Computed values

With HSE06, we obtain for the point defect Au_Pt in Cu6Pt in R-3m, no. 166 (1 out of 4) a density of states within about 0.4 eV of the Fermi level of 0.227 states/eV per atom.

Calculations on Al6CoCu2Ni3 in Amm2, no. 38 with r2SCAN+rVV10+SOC yield a density of states within about 0.4 eV of the Fermi level of 0.374 states/eV per atom.

Calculations on Ga5InN5Sb in P3m1, no. 156 with r2SCAN yield a lattice constant a of 3.231 Å and a lattice constant c of 19.95 Å.

With r2SCAN+rVV10, we obtain for the point defect Tl_Al in Ag2AlPd3 in C2/m, no. 12 (1 out of 6) a density of states within about 0.4 eV of the Fermi level of 0.255 states/eV per atom.

With optB88-vdW, we obtain for the neutral point defect Ge_i in Ge3RuSr in P63/mmc, no. 194 (30-site supercell, all Δμ = 0 relative to the elemental phases) (remark: doubtful: it includes the strain energy of another functional's geometry) a defect formation energy of 3.59 eV.

Calculations on a (001) slab of AgLa2NiZn in P21/m, no. 11 (13.8-Å-thick slab) with PET-OMat-S (machine-learned potential) yield a surface energy of 0.60 J/m2.

Calculations on a (100) slab of Co4FeNi8 in C2/m, no. 12 (11.7-Å-thick slab) with r2SCAN yield a surface energy of 2.71 J/m2.

With LDA, we obtain for a (010)-oriented film of I5InTl4 (with a thickness of about 10 Å) an ionization energy of 5.15 eV.

Calculations on a neutral Ar interstitial in LiRhSe2 in P-3m1 (36-atom cell) with HSE06 yield a computed widest gap near the Fermi level of 1.242 eV and a computed gap between filled and empty levels of 1.242 eV.

With HSE06, we obtain for Al7As5Sb2 in R3m, no. 160 a computed widest gap near the Fermi level of 1.098 eV and a computed gap between filled and empty levels of 1.098 eV.

Calculations on C6MoN2Ti6V in Pm, no. 6 with r2SCAN yield a density of states within about 0.4 eV of the Fermi level of 0.340 states/eV per atom and an energy of mixing from Ti3MoC3N and Ti3VC3N in the R3m structure of -0.450 meV/atom.

With PBEsol, we obtain for a (010) slab of Co6Ga5Ge in Cmmm, no. 65 (18.1-Å-thick slab) a density of states within about 0.2 eV of the Fermi level of 0.610 states/eV per atom, a spin polarisation near the Fermi level of 17.67 % and a largest spin moment on one atom of 0.366 μB.

Calculations on a (110) slab of FeNi5 in Pmmm, no. 47 (8.0-Å-thick slab) with EAM (force field) yield a surface energy of 1.63 J/m2.

With PET-OMat-S (machine-learned potential), we obtain for the point defect Ga_Zn in Hg3Te5Zn2 in Cm, no. 8 (1 out of 6) a substitution energy of 0.39 eV.

Calculations on AgBiP2S6 in P-1, no. 2 with HISS yield a computed widest gap near the Fermi level of 2.439 eV and a computed gap between filled and empty levels of 2.439 eV. In experiments on it, the band gap is 1.7 eV (powder, 295 K, diffuse reflectance).

Calculations on the neutral point defect V_Cd (site 2 of 4) in Cd7PbS8 in Amm2, no. 38 (32-site supercell, all Δμ = 0 relative to the elemental phases) with HSE06 (remark: doubtful: it includes the strain energy of another functional's geometry) yield a defect formation energy of 3.40 eV.